{"compound": "MgEu3Si2O8", "space_group": "P2_1/c", "method": "r²SCAN", "remark": "the magnetic order is undecided", "maximum magnetic moment on an individual atom [μ_B]": 6.78, "spontaneous magnetization [T]": 1.37}
{"compound": "Mn2O3", "space_group": "R-3", "measured": "Mn2O3 (Pbca): ordered moment = 4.2 μB (for Mn, 2 K, neutron powder diffraction)", "method": "r2SCAN+U", "maximum magnetic moment on an individual atom [μ_B]": 4.06, "spontaneous magnetization [T]": 0.00, "energy of the lowest non-ferromagnetic order relative to the ferromagnetic state [meV per magnetic atom]": -18}
{"compound": "GaV2N MAX phase", "method": "r²SCAN", "maximum magnetic moment on an individual atom [μ_B]": 0.81, "spontaneous magnetization [T]": 0.00, "unsigned degree of spin polarisation at E_F [%]": 0.0, "energy of the lowest non-ferromagnetic order relative to the ferromagnetic state [meV per magnetic atom]": -10}
{"compound": "CoNaF3", "space_group": "Cmcm", "measured": "CoNaF3 (Pnma): ordered moment = 2.89 μB (for Co, 4 K, powder neutron diffraction)", "method": "r2SCAN+U", "maximum magnetic moment on an individual atom [μ_B]": 2.63, "spontaneous magnetization [T]": 0.00, "energy of the lowest non-ferromagnetic order relative to the ferromagnetic state [meV per magnetic atom]": -9}
{"compound": "AlMn2ThSi2", "space_group": "Cmmm", "method": "r²SCAN", "maximum magnetic moment on an individual atom [μ_B]": 2.99, "spontaneous magnetization [T]": 0.00, "unsigned degree of spin polarisation at E_F [%]": 0.0, "energy of the lowest non-ferromagnetic order relative to the ferromagnetic state [meV per magnetic atom]": -53}
{"compound": "Ba3TcN3", "space_group": "P63/m", "method": "r2SCAN+rVV10", "maximum magnetic moment on an individual atom [μ_B]": 0.28, "spontaneous magnetization [T]": 0.00, "unsigned degree of spin polarisation at E_F [%]": 0.0, "energy of the lowest non-ferromagnetic order relative to the ferromagnetic state [meV per magnetic atom]": -22}
{"compound": "L21 AlMnCo2", "measured": "saturation magnetisation = 0.988 T (bulk)", "method": "r²SCAN", "maximum magnetic moment on an individual atom [μ_B]": 2.86, "spontaneous magnetization [T]": 1.06, "unsigned degree of spin polarisation at E_F [%]": 37, "energy of the lowest non-ferromagnetic order relative to the ferromagnetic state [meV per magnetic atom]": 40}
{"compound": "Pd7NaH2", "space_group": "Fm-3m", "method": "r²SCAN", "remark": "the magnetic order is undecided", "maximum magnetic moment on an individual atom [μ_B]": 0.13, "spontaneous magnetization [T]": 0.06, "unsigned degree of spin polarisation at E_F [%]": 29, "energy of the lowest non-ferromagnetic order relative to the ferromagnetic state [meV per magnetic atom]": 0.0}
{"compound": "ZrYSb", "space_group": "I4/mmm", "method": "r2SCAN+rVV10", "remark": "the magnetic order is undecided", "maximum magnetic moment on an individual atom [μ_B]": 0.07, "spontaneous magnetization [T]": 0.05, "unsigned degree of spin polarisation at E_F [%]": 17, "energy of the lowest non-ferromagnetic order relative to the ferromagnetic state [meV per magnetic atom]": 0.0}
{"compound": "bixbyite-type Cr2O3", "measured": "Cr2O3 (R-3c): ordered moment = 2.48 μB (for Cr, spherical neutron polarimetry)", "method": "r2SCAN+U", "maximum magnetic moment on an individual atom [μ_B]": 2.49, "spontaneous magnetization [T]": 1.39, "energy of the lowest non-ferromagnetic order relative to the ferromagnetic state [meV per magnetic atom]": 6}
{"compound": "rhombohedral Cr2S3", "measured": "ordered moment = 1.82 μB (β, for Cr, 4.2 K, Cr III site)", "method": "r2SCAN+rVV10", "remark": "the magnetic order is undecided", "maximum magnetic moment on an individual atom [μ_B]": 2.63, "spontaneous magnetization [T]": 0.00, "energy of the lowest non-ferromagnetic order relative to the ferromagnetic state [meV per magnetic atom]": -29.2}
{"compound": "UCoNi2B2", "space_group": "Cmmm", "method": "r²SCAN", "maximum magnetic moment on an individual atom [μ_B]": 1.98, "spontaneous magnetization [T]": 0.68, "unsigned degree of spin polarisation at E_F [%]": 48, "energy of the lowest non-ferromagnetic order relative to the ferromagnetic state [meV per magnetic atom]": 31.1}
{"compound": "MnBa2S3", "space_group": "Pnma", "measured": "ordered moment = 3.38 μB (orthorhombic Pnma, single crystal, for Mn, 4 K, single-crystal neutron diffraction)", "method": "r2SCAN+rVV10", "maximum magnetic moment on an individual atom [μ_B]": 4.09, "spontaneous magnetization [T]": 0.00, "energy of the lowest non-ferromagnetic order relative to the ferromagnetic state [meV per magnetic atom]": -51}
{"compound": "OsV", "space_group": "Pm-3m", "method": "r²SCAN", "maximum magnetic moment on an individual atom [μ_B]": 0.82, "spontaneous magnetization [T]": 0.31, "unsigned degree of spin polarisation at E_F [%]": 65, "energy of the lowest non-ferromagnetic order relative to the ferromagnetic state [meV per magnetic atom]": 41}
{"compound": "VRuP", "space_group": "Pnma", "method": "r²SCAN", "maximum magnetic moment on an individual atom [μ_B]": 1.60, "spontaneous magnetization [T]": 0.00, "unsigned degree of spin polarisation at E_F [%]": 0.0, "energy of the lowest non-ferromagnetic order relative to the ferromagnetic state [meV per magnetic atom]": -80}
{"compound": "TlNi2RhS4", "space_group": "Fmm2", "method": "GGA-PBEsol", "remark": "the magnetic order is undecided", "maximum magnetic moment on an individual atom [μ_B]": 0.35, "spontaneous magnetization [T]": 0.00, "unsigned degree of spin polarisation at E_F [%]": 0.0, "energy of the lowest non-ferromagnetic order relative to the ferromagnetic state [meV per magnetic atom]": -1}
{"compound": "K2Li3Sb", "space_group": "P3m1", "method": "r²SCAN", "maximum magnetic moment on an individual atom [μ_B]": 0.05, "spontaneous magnetization [T]": 0.01, "unsigned degree of spin polarisation at E_F [%]": 16, "energy of the lowest non-ferromagnetic order relative to the ferromagnetic state [meV per magnetic atom]": 27.7}
{"compound": "CrLi2F5", "space_group": "C2/m", "method": "r2SCAN+U", "remark": "the magnetic order is undecided", "maximum magnetic moment on an individual atom [μ_B]": 2.39, "spontaneous magnetization [T]": 0.40, "energy of the lowest non-ferromagnetic order relative to the ferromagnetic state [meV per magnetic atom]": 0.0}
{"compound": "RuTh", "space_group": "Pm-3m", "method": "r²SCAN", "maximum magnetic moment on an individual atom [μ_B]": 0.44, "spontaneous magnetization [T]": 0.00, "unsigned degree of spin polarisation at E_F [%]": 0.0, "energy of the lowest non-ferromagnetic order relative to the ferromagnetic state [meV per magnetic atom]": -12.3}
{"compound": "TaB2Se4", "space_group": "P3m1", "method": "r²SCAN", "remark": "the magnetic order is undecided", "maximum magnetic moment on an individual atom [μ_B]": 0.34, "spontaneous magnetization [T]": 0.06, "unsigned degree of spin polarisation at E_F [%]": 22, "energy of the lowest non-ferromagnetic order relative to the ferromagnetic state [meV per magnetic atom]": 0.0}
{"compound": "MnP-type RuAs", "method": "r²SCAN", "maximum magnetic moment on an individual atom [μ_B]": 0.32, "spontaneous magnetization [T]": 0.00, "unsigned degree of spin polarisation at E_F [%]": 0.0, "energy of the lowest non-ferromagnetic order relative to the ferromagnetic state [meV per magnetic atom]": -13}
{"compound": "Y3Rh", "space_group": "Pnma", "method": "r²SCAN", "maximum magnetic moment on an individual atom [μ_B]": 0.05, "spontaneous magnetization [T]": 0.06, "unsigned degree of spin polarisation at E_F [%]": 5, "energy of the lowest non-ferromagnetic order relative to the ferromagnetic state [meV per magnetic atom]": 8}
{"compound": "CoFeY", "space_group": "Imma", "method": "r²SCAN", "maximum magnetic moment on an individual atom [μ_B]": 2.71, "spontaneous magnetization [T]": 0.75, "unsigned degree of spin polarisation at E_F [%]": 40, "energy of the lowest non-ferromagnetic order relative to the ferromagnetic state [meV per magnetic atom]": 113}
{"compound": "Pt2NiFe", "space_group": "P4/mmm", "method": "r²SCAN", "maximum magnetic moment on an individual atom [μ_B]": 3.48, "spontaneous magnetization [T]": 1.11, "unsigned degree of spin polarisation at E_F [%]": 52}
{"compound": "LiMoF4", "space_group": "Cmmm", "method": "r2SCAN+U", "remark": "the magnetic order is undecided", "maximum magnetic moment on an individual atom [μ_B]": 1.71, "spontaneous magnetization [T]": 0.49, "energy of the lowest non-ferromagnetic order relative to the ferromagnetic state [meV per magnetic atom]": 0.0}
{"compound": "Pd3LaB2", "space_group": "P6/mmm", "method": "r²SCAN", "remark": "the magnetic order is undecided", "maximum magnetic moment on an individual atom [μ_B]": 0.18, "spontaneous magnetization [T]": 0.04, "unsigned degree of spin polarisation at E_F [%]": 0.0, "energy of the lowest non-ferromagnetic order relative to the ferromagnetic state [meV per magnetic atom]": 0.0}
{"compound": "EuZnCl4", "space_group": "I41/a", "method": "r2SCAN+rVV10", "remark": "the magnetic order is undecided", "maximum magnetic moment on an individual atom [μ_B]": 6.88, "spontaneous magnetization [T]": 0.56, "energy of the lowest non-ferromagnetic order relative to the ferromagnetic state [meV per magnetic atom]": 0.0}
{"compound": "FeGdCaH6", "space_group": "F-43m", "method": "r²SCAN", "remark": "the magnetic order is undecided", "maximum magnetic moment on an individual atom [μ_B]": 6.99, "spontaneous magnetization [T]": 1.10, "unsigned degree of spin polarisation at E_F [%]": 100, "energy of the lowest non-ferromagnetic order relative to the ferromagnetic state [meV per magnetic atom]": 3}
{"compound": "Co2NiTeO6", "space_group": "R3", "method": "r2SCAN+U", "maximum magnetic moment on an individual atom [μ_B]": 2.59, "spontaneous magnetization [T]": 0.00, "energy of the lowest non-ferromagnetic order relative to the ferromagnetic state [meV per magnetic atom]": -15}
{"compound": "Ni2CsS2", "space_group": "I4/mmm", "method": "r²SCAN", "remark": "the magnetic order is undecided", "maximum magnetic moment on an individual atom [μ_B]": 0.95, "spontaneous magnetization [T]": 0.00, "unsigned degree of spin polarisation at E_F [%]": 0.0, "energy of the lowest non-ferromagnetic order relative to the ferromagnetic state [meV per magnetic atom]": -3}
{"compound": "BiPbAg2Rb4", "space_group": "Amm2", "method": "r2SCAN+rVV10", "maximum magnetic moment on an individual atom [μ_B]": 0.15, "spontaneous magnetization [T]": 0.04, "unsigned degree of spin polarisation at E_F [%]": 96}
{"compound": "Li2CoO3", "space_group": "C2/m", "method": "HSE", "maximum magnetic moment on an individual atom [μ_B]": 0.92, "spontaneous magnetization [T]": 0.00, "energy of the lowest non-ferromagnetic order relative to the ferromagnetic state [meV per magnetic atom]": -6}